DFT results

S₂SeZn₃ in P3m1, #156 was studied in PET-OMat-S (machine-learned potential), where its shear modulus (VRH average) equals 31.51 GPa, its Young's modulus (Voigt–Reuss–Hill average) equals 81.18 GPa, its elastic constant C11 equals 113.9 GPa, its elastic constant C12 equals 42.36 GPa, its elastic constant C13 equals 34.86 GPa and its elastic constant C33 equals 122.7 GPa.

NbTa₃ in Cmmm, #65 was studied in PET-MAD-S 1.6 (machine-learned potential), where its V/N equals 18 Å^3/atom.

Ge₄Li₉ in P6₃/mmc, #194 was studied in revPBE+D3(BJ), where its electronic density of states near the Fermi level (within about 0.4 eV) equals 0.201 states/eV per atom.

Zn2NF in R3m was studied in PBEsol, where its theoretical Eg equals 0.0 eV. Experimentally, Zn2NF (phase not stated) has a band gap of 2.8 eV.

MoS₆Te in P4/mmm, #123 was studied in PBE, where its formation enthalpy equals 0.5 eV/atom.

Co₃Fe₂Ni₃ in P-4m2, #115 (ε_biax = -2.4% in the (001) plane) was studied in PBEsol, where its total magnetic moment per atom equals 1.5 Bohr magnetons per atom.

PtCuAsS2 in Cmc21 (+2.4% uniaxial strain along [010]) was studied in r2SCAN+SOC (remark: doubtful), where its electronic density of states near the Fermi level (within about 0.2 eV) equals 0.069 states/eV per atom.

Within PBE, Ga₃InP₄ in R3m, #160 (+1.2% uniaxial deformation along [1-100]) is found to have a strain averaged over the two transverse directions of -0.267 %.

Within PBEsol, GeO₆Si₂ in C222, #21 (ε_biax = -2.25% in the (001) plane) is found to have a lattice parameter a of 5.027 Å, a unit cell dimension b of 8.845 Å, a unit-cell parameter c of 5.824 Å, a theoretical density of 2.882 g/cm3, a mean nearest-neighbour (NN) spacing of 1.626 Å and an ε⊥ (normal to the (001) plane) of 2.742 %.

MnTe (manganese telluride) in Fm-3m, #225 was studied in rSCAN (remark: not the ground state), where its total magnetic moment per atom equals 2.5 Bohr magnetons per atom.

Sc5GaN6 in C2/m was studied in r²SCAN, where its average electron effective mass equals 0.28 m0.

Cl₃I₃Rb₂Sn₂ in Pmmm, #47 was studied in PBEsol (remark: doubtful: the gap is so narrow that the bands may be crossed or inverted), where its theoretical Eg equals 0.1 eV.

Within optB88-vdW, rock-salt silver fluoride in Fm-3m, #225 is found to have a theoretical Eg of 0.0 eV. Experiment gives it a band gap of 2.8 eV.

Within PBE0@PBE, Ge₂SeTe in Cm, #8 (ε_biax = +1% in the (010) plane) is found to have a theoretical minimum direct energy gap of 1.561 eV.

ScN (scandium nitride) in P6₃mc, #186 (at the lattice parameters of InN) was studied in PBEsol (remark: without LO-TO splitting), where its highest optical phonon frequency at Γ equals 520 cm⁻¹. Measurements on ScN (Fm-3m) find a highest zone-centre phonon of 340.7 cm⁻¹ (film, spectroscopic ellipsometry).

Within optB88-vdW, HfTi in Pmm2, #25 (+2% uniaxial deformation along [100]) is found to have an electronic density of states near the Fermi level (within about 0.2 eV) of 0.930 states/eV per atom.

Cu₂Sn₂Th in P4/nmm, #129 (+2% biaxial strain parallel to (001), zero out-of-plane strain) was studied in r²SCAN (remark: doubtful), where its d_min(Th–first shell) equals 3.372 Å.

Within PBEsol, Al₂LaO₆Sb in R32, #155 (at the lattice parameters of LaSbFe₂O₆) is found to have a mean nearest-neighbour (NN) spacing of 2.020 Å and an average nearest-neighbor distance at the 6-coordinate Al site of 1.933 Å.

O₅TaV in I4mm, #107 (2 GPa) was studied in PBE, where its theoretical minimum direct energy gap equals 0.169 eV.

CaCl2-type calcium bromide in Pnnm, #58 was studied in vdW-DF-cx (remark: without LO-TO splitting), where its highest optical phonon frequency at Γ equals 215 cm⁻¹.

AlCo₂Pb₂ in P-3m1, #164 (ε_biax = +1% in the (0001) plane) was studied in EAM (force field), where its V/N equals 22 Å^3/atom.

E-phase NiSiTi (ε_biax = -2% in the (001) plane) was studied in CHGNet 0.3.0 (machine-learned potential), where its energy relative to the unstrained structure equals 4.295 meV/atom and its mean biaxial stress (tension positive) equals -2.315 GPa.

Co₂CuFeNi₄ in Pmm2, #25 was studied in PBE (remark: doubtful: it includes the strain energy of another functional's geometry), where its formation enthalpy equals 0.0 eV/atom.

A 2D form of O₄PbSn₃ was studied in rSCAN (remark: doubtful), where its electron affinity equals 2.7 eV.